| compound | symmetry | system | method | result | measured |
|---|---|---|---|---|---|
| hexagonal ordered W0.5Mo0.5Se2 | P-6m2 | -1.5% uniaxial deformation along [0001] | PBE+D3(BJ) | calculated band gap 0.70 eV | W0.5Mo0.5Se2 (monolayer, P63/mmc): optical gap = 1.57 eV (monolayer, 300 K, photoluminescence) |
| trigonal HgCdAsCl | P3m1 | - | PBE+D3(BJ) | lattice constant a 4.471 Å; lattice constant c 6.917 Å; density 5.871 g/cm³; mean distance to the nearest neighbour 2.632 Å | - |